Compound  Symmetry  System  expt.  Method  Remark  Result
Sr<sub>2</sub>CrMnO<sub>5</sub>  Ima2, No. 46  -  -  PBE+U  -  highest spin magnetic moment among all atomic sites 4.080 Bohr magnetons
alpha-pentatantalum trisilicide  I4/mcm, No. 140  biaxially strained by -1.6% in the (001) plane  unstrained Ta5Si3 (I4/mcm): volume 15.76 Å³/atom (diffraction)  GGA-PBEsol  -  mean atomic volume 15.3 A^3/atom
K<sub>2</sub>PdF<sub>6</sub> (potassium hexafluoropalladate(IV))  Fm-3m, No. 225  -  -  HSE06@PBE  -  theoretical direct band gap 4.415 eV
TiHfSi<sub>4</sub>  F222, No. 22  -  -  GGA-PBE  doubtful: it includes the strain energy of another functional's geometry  enthalpy of formation -0.50 eV/atom
CaCdC<sub>2</sub>O<sub>6</sub>  R-3, No. 148  -  -  WC  doubtful: it includes the strain energy of another functional's geometry  enthalpy of formation -1.83 eV/atom
BaHf<sub>3</sub>O<sub>6</sub>  P4/mmm, No. 123  -  -  SevenNet-0 (machine-learned potential)  -  mean atomic volume 14.1 A^3/atom
Tl<sub>2</sub>Ga<sub>2</sub>SSe<sub>3</sub>  P3m1, No. 156  -  -  rev-vdW-DF2  doubtful: it includes the strain energy of another functional's geometry  enthalpy of formation -0.34 eV/atom
SnPtS<sub>4</sub>  P-3m1, No. 164  -  -  MACE-MPA-0+D3(BJ) (machine-learned potential)  -  enthalpy of formation -0.50 eV/atom
Tl<sub>2</sub>InGaF<sub>6</sub>  Fm-3m, No. 225  -  -  PBE0@PBE  -  theoretical direct band gap 3.522 eV
In<sub>4</sub>GaP<sub>5</sub>  Cm, No. 8  biaxially strained by +1.5% in the (010) plane  -  LDA  -  directional harmonic mean hole mass ⟨1/m<sub>h</sub>*⟩⁻¹ 0.113 m_e; total energy per atom referenced to zero strain 4.708 meV per atom; average in-plane normal stress (+ tensile, − compressive) 2.140 GPa
W<sub>3</sub>MoS<sub>8</sub>  P-6m2, No. 187  -0.5% uniaxial strain parallel to [1-100]  -  PBE+D3(BJ)  -  total energy per atom referenced to zero strain 0.322 meV per atom; uniaxial stress σ (positive in tension) -1.189 GPa
MgZn<sub>3</sub>O<sub>4</sub>  Cm, No. 8  biaxially strained by +2.4% in the (100) plane  -  MACE-MPA-0 (machine-learned potential)  without LO-TO splitting  ω<sub>max</sub>(Γ) 487 cm⁻¹
FeIr<sub>3</sub>  Pm-3m, No. 221  -  -  PET-OMat-S (machine-learned potential)  not the ground state  bulk modulus B 149 GPa
YAl<sub>2</sub>N<sub>3</sub>  P3m1, No. 156  -  -  HSE  -  theoretical VBM–CBM gap 3.32 eV
Cu<sub>2</sub>SeTe  -  two-dimensional structure  -  AM05  doubtful  work function Φ 5.40 eV
Cu<sub>6</sub>CSe  P-6m2, No. 187  -  -  GGA-PBEsol  -  density 7.936 g/cm3; mean nearest-neighbour distance 2.157 Å; lattice parameter a 3.990 Å; lattice constant c 7.167 Å; d<sub>avg</sub> (Cu site to first-shell neighbours) 2.359 Å
Nb<sub>2</sub>AlC MAX phase  P6<sub>3</sub>/mmc, No. 194  -  -  PET-OMat-S (machine-learned potential)  -  mean atomic volume 14.8 A^3/atom
GaAlN<sub>2</sub>  P4/mmm, No. 123  -  -  GGA-PBE  without LO-TO splitting  ω<sub>max</sub>(Γ) 626 cm⁻¹
V2O5  P-1  -  -  PBE+D3(BJ)  -  G<sub>H</sub> 26.35 GPa; E<sub>VRH</sub> 68.79 GPa; relative energy vs. the Pmmn polymorph 21.51 meV per atom
Hf<sub>2</sub>Ti<sub>2</sub>C<sub>3</sub>N  R-3m, No. 166  -  -  GGA-PBE  -  mean atomic volume 11.2 A^3/atom
Ge<sub>2</sub>SnSiO<sub>8</sub>  Immm, No. 71  -  -  MACE-MPA-0 (machine-learned potential)  -  frequency of the lowest Γ-point optical mode (negative values denote imaginary frequencies) 102.6 cm⁻¹
HfSeO5  Pnma  -  -  GGA-PBEsol  doubtful: it includes the strain energy of another functional's geometry  enthalpy of formation -1.88 eV/atom
ZrN (zirconium mononitride)  P6<sub>3</sub>/mmc, No. 194  +0.5% uniaxial strain parallel to [0001]  -  GGA-PBEsol  -  average Poisson strain -0.106 %
rock-salt CsCl  Fm-3m  at 2 GPa  CsCl (CsCl type, Pm-3m) at ambient pressure: band gap 8.3 eV (mostly low-temperature values)  GW (G0W0 from PBE)  -  theoretical VBM–CBM gap 7.61 eV
InBiO<sub>4</sub>  Cmcm, No. 63  -  -  rSCAN  doubtful: it includes the strain energy of another functional's geometry  enthalpy of formation -1.09 eV/atom
HfSi<sub>2</sub>O<sub>6</sub>  C2/c, No. 15  -  -  GGA-PBE  -  mean atomic volume 13.0 A^3/atom
Ga2SeS  P-6m2  -  -  LDA  -  directional harmonic mean hole mass ⟨1/m<sub>h</sub>*⟩⁻¹ 0.254 m_e
Na<sub>2</sub>HCl  R-3m, No. 166  +1% biaxial strain in (10-10), no Poisson relaxation  -  PBEsol+D3(BJ)  -  theoretical direct band gap 4.093 eV
Pb<sub>2</sub>ZrHfO<sub>6</sub>  Pmm2, No. 25  -  -  HSE  -  theoretical VBM–CBM gap 3.20 eV
2H-gallium(III) antimonide  -  -  -  PBE+D3(BJ)  -  frequency of the lowest Γ-point optical mode (negative values denote imaginary frequencies) 33.49 cm⁻¹
PtNi7Si8  Cm  -  -  GGA-PBE  -  mean atomic volume 12.6 A^3/atom
Ti<sub>3</sub>Ta<sub>2</sub>Ru<sub>4</sub>Cu  P4mm, No. 99  +1.6% biaxial strain in (001), no Poisson relaxation  -  GGA-PBEsol  -  electronic DOS in a window of about ±0.2 eV centered on the Fermi energy 0.483 states/eV per atom; total energy per atom referenced to zero strain 11.64 meV per atom; average in-plane normal stress (+ tensile, − compressive) 7.907 GPa